Within r2SCAN+DMFT at 600 K with no U on the anions, HfTi2N2 in R-3m (double counting: following, bands: r2scan, kelvin: 600, wavelength: 5000) is found to have a band gap in the paramagnetic state (DMFT optics) of 0.0 eV, a R(5000 nm) from DMFT of 86 %, a DMFT absorption coefficient at 5000 nm of 28.6 per μm, a ∫σ_DMFT(ω)dω/∫σ_band(ω)dω for ħω below 0.5 eV of 98 %, a DMFT solar absorptance of a flat surface of 43 % and a DMFT-calculated visible light transmission (VLT) through a 10 nm metal layer of 28 %.

Within r2SCAN+rVV10, SrP in P-62m is found to have a volume per atom of 28.1 Å³ per atom. In the lab, SrP (P-62m) shows a volume of 28.14 Å³/atom (diffraction).

B2CS in I-42d was studied in at 0 K, r2SCAN+rVV10, where its largest clamped electro-optic coefficient equals 0.22 pm/V, its maximum clamped electro-optic figure of merit n³r equals 4.7 pm/V and its maximum clamped electro-optic figure of merit n³r/ε (ε along the field) equals 0.573 pm/V.

Within r2SCAN+rVV10 with independent particles and HSE06's gap, at 589 nm, RbLiBeTe2 in Cmme (gap: HSE06, wavelength: 589, thickness: 500) is found to have a sub-direct-gap refractive index n(589 nm) of 2.39 and a birefringence at 589 nm (if below the direct band gap) of 0.082.

Within r2SCAN+U, Reuss's bound at 300 K, hexagonal indium manganite in P63cm is found to have a B_Reuss at 300 K at the r2SCAN+U level of 176.4 GPa.

zircon-type YAsO4 in I41/amd was studied in DFT-HSE06, where its volume per atom equals 13.1 Å³ per atom. Experiment gives it a volume of 12.40 Å³/atom (diffraction).

Within r2SCAN+DMFT at 600 K with a fixed double counting, paramagnetic, with an assumed rate for phonons, Fe2CoAl in Immm is found to have a DMFT resistivity at 600 K of 123.2 μΩ-cm and a DMFT thermopower in the paramagnetic state at 600 K of -5 μV/K.

CdInSbTe in R3m (temperature: 300) was studied in Boltzmann equation in PET-MAD, on a structure that the potential relaxed and DFT didn't, where its coherence (tunnelling) conductivity normalised to total κ_L at 300 K (BTE, MLIP force constants) equals 1.04 %, its fraction of the scattering of heat-carrying phonons arising from four-phonon (4ph) processes at 300 K in a Boltzmann transport calculation with a machine learning interatomic potential (MLIP) equals 20.9 %, its Λ_50 at 300 K (phonon BTE, MLIP) equals 138.3 nm, its κ_ph(300 K) along a from Boltzmann transport with a machine-learned force field equals 6.05 W/m-K, its lattice contribution to the thermal conductivity along b at 300 K (Boltzmann transport, ML interatomic potential) equals 6.05 W/m-K and its c-axis κ_lat at 300 K from Boltzmann transport with a machine-learned force field equals 5.67 W/m-K.

Within vdW-DF3-opt2, Nb2Te in P4/nmm is found to have a net spin moment of 0.00 Bohr magnetons per atom.

Ca2ScSbO6 in P21/c was studied in Boltzmann equation in the hybrid HSE06, where its ratio of coherences' conductivity κ_C to total lattice thermal conductivity at 300 K (Boltzmann equation, HSE06) equals 8.00 %, its max/min LTC anisotropy at 300 K (DFT-HSE06 + BTE) equals 1.09, its HSE06 Boltzmann-transport lattice thermal conductivity κ_l along the poorest-conducting direction at 300 K equals 6.48 W/m-K, its HSE06-BTE average phonon linewidth normalized by frequency at 300 K equals 1.90 % and its HSE06 lattice thermal conductivity κ_lat at 300 K, averaged over x, y and z equals 6.7 W/m-K.

The (0001) face of Gd2Ru3Al in P63/mmc was studied in DFT-r2SCAN, where its surface energy equals 1.63 J m-2.

Within DFT-r2SCAN, AlB2-type uranium disilicide is found to have a heat of formation of -0.43 eV per atom. In the lab, USi2 (phase not stated) shows a formation enthalpy of -30.6 kcal/mol (298 K).

Within linear response in r2SCAN, SrNi2Si2N in I4/mmm is found to have a λ_ep (r2SCAN, with any SOC correction) of 0.21.

Within strained cells' stresses (r2SCAN), AgZn2AlTe4 in I-42m is found to have a longitudinal elastic modulus (AMSET input) of 77 GPa.

Within DFT-r2SCAN, LaGa2Al2 in I4/mmm is found to have a heat of formation of -0.55 eV per atom.

Bi2TeSe2 in Pnma was studied in r2SCAN+rVV10, where its heat of formation equals -0.34 eV per atom. Experiment gives Bi2TeSe2 (R-3m) a formation enthalpy of -128 kJ/mol.